GGA-PBEsol predicts that monoclinic GaNi2S3 (Cc) has a K0 of 104 GPa.
HSE06+D3 predicts that trigonal ordered MoTe1.5Se0.5 (P3m1) has a calculated Eg of 0.77 eV.
HSE06 predicts that CdTe (temperature: 300) has a κL along the highest-κL direction (BTE, HSE06, 300 K) of 6.83 W/mK, an average lattice thermal conductivity without isotope scattering at 300 K from the Boltzmann transport equation using HSE06 of 6.96 W/mK, a τ_4ph⁻¹/τ_tot⁻¹ for heat-carrying phonons at T = 300 K (HSE06, Boltzmann equation) of 23.6 %, a thermal-conductivity-weighted median phonon mean free path at 300 K from HSE06 BTE calculations of 178.2 nm, a κL along a at 300 K (HSE06, BTE) of 6.83 W/mK and a HSE06 phonon thermal conductivity in the b direction at 300 K from Boltzmann transport theory of 6.83 W/mK. In experiments on it, the thermal conductivity is 7.5 W/(m K) (300 K).
r²SCAN predicts that Ti4Mn2Si5 (Ibam) has a K0 of 152 GPa.
r2SCAN+rVV10 predicts that a (10-11)-oriented surface of hexagonal BiSc2Se (P63/mmc) has an E_surf of 0.98 J m-2.
HSE06 gives NaAlH4 (I41/a) a calculated lowest direct bandgap of 5.97 eV.
HSE06 predicts that defect chalcopyrite CdGa2Te4 has a calculated lowest direct bandgap of 1.95 eV, a ρ of 5.49 g/cm³ and a ΔE vs. competing phases of -17 meV atom⁻¹. In experiments on it, the density is 5.77 g/cm³ (defect chalcopyrite).
r2SCAN+rVV10 predicts that monoclinic AsCsTe2 (P21/c) has a rigidity modulus of 8 GPa and an E of 21 GPa.
r²SCAN gives the (201) surface of UNiAs2 (P4/nmm) (remark: perhaps lowered by a distortion) an E_surf of 1.19 J m-2.
r2SCAN+rVV10 predicts that monoclinic In4SnTe7 (Pc) has a formation enthalpy of -0.37 eV atom⁻¹.
r2SCAN+D4, with independent particles predicts that anti-CdI2-type Ag2F has a 193 nm k value of the film of 0.88 and a film refractive index at 193 nm of 1.69.
HSE06 predicts that wolframite-type MnMoO4 (remark: without scattering by spins) has a κL along a at 300 K (HSE06, BTE) of 3.03 W/mK, a HSE06 phonon thermal conductivity in the b direction at 300 K from Boltzmann transport theory of 1.56 W/mK, a κL,c (300 K, BTE, HSE06) of 4.71 W/mK, an average lattice thermal conductivity without isotope scattering at 300 K from the Boltzmann transport equation using HSE06 of 3.11 W/mK and a κL along the highest-κL direction (BTE, HSE06, 300 K) of 4.76 W/mK.
r2SCAN+U predicts that orthorhombic Cr2GeO8Te (Cmmm) (remark: without scattering by spins) has a BTE-calculated LTC along the a axis at 300 K using r2SCAN+U of 38.86 W/mK, a lattice contribution to the thermal conductivity along b at 300 K (Peierls–Boltzmann equation, r2SCAN with a Hubbard U correction) of 27.90 W/mK, a lattice thermal conductivity along the c axis at 300 K (BTE, r2SCAN+U) of 49.82 W/mK, a largest principal value of the r2SCAN+U BTE lattice thermal conductivity tensor at 300 K of 49.82 W/mK and an average lattice thermal conductivity of the isotopically pure crystal at 300 K (BTE, r2SCAN+U) of 40.17 W/mK.
HSE06 gives shirokshinite (F2KMg2NaO10Si4) (window: 50 120) a wavenumber of the most intense infrared band in the 50–120 cm⁻¹ region (HSE06) of 94 cm⁻¹, a HSE06 infrared intensity of the strongest line in the 50–120 cm⁻¹ range of 98 km/mol per formula unit, a HSE06 integrated infrared intensity per unit volume over the 50–120 cm⁻¹ region of 0.81 km/mol per Å³, a HSE06 intensity of the strongest IR-active mode in the 50–120 cm⁻¹ region, normalized to the summed IR intensity of the entire spectrum of 1 % and a highest Γ-point phonon frequency without LO–TO splitting (HSE06) of 1155 cm⁻¹.
r²SCAN gives cubic Cd6O8Sn (Fm-3m) a formation enthalpy of -1.38 eV atom⁻¹.
r²SCAN predicts that a (010)-oriented surface of orthorhombic Ba2In2O5 (Ima2) has an E_surf of 1.01 J m-2.
G0W0@r2SCAN predicts that hexagonal BaNbS3 (P63/mmc) has a Fermi-level band narrowing in r2SCAN-based single-shot GW of -5 %, a r2SCAN+G0W0 occupied QP bandwidth of 6.62 eV and a quasiparticle residue ZF at the Fermi surface in G₀W₀ starting from r2SCAN of 0.619.
r2SCAN+rVV10 gives monoclinic Ir2SnSr2 (C2/c) a formation enthalpy of -0.53 eV atom⁻¹.
GGA-PBEsol gives tetragonal Bi2La4Sn (I-42d) a net magnetization of 0.00 μB per atom.
r2SCAN+rVV10 gives a (001)-oriented surface of tetragonal NaNdO12Sr2Ti4 (P-42m) an E_surf of 1.45 J m-2.
r²SCAN predicts that Sc2SbO (Pmmn) has a formation enthalpy of -2.17 eV atom⁻¹.
r²SCAN gives orthorhombic Pb5Tl7 (Pmm2) a rigidity modulus of 6 GPa and an E of 18 GPa.
r²SCAN predicts that Y2Ge (Cmcm) (spin-orbit: if heavy) has a ρ(300 K) for 8 nm × 8 nm wire (r2SCAN, SOC-corrected where applicable) of 95.3 μΩ·cm.
r²SCAN gives rhombohedral Ta6Zn7 (R-3m) a K0 of 180 GPa.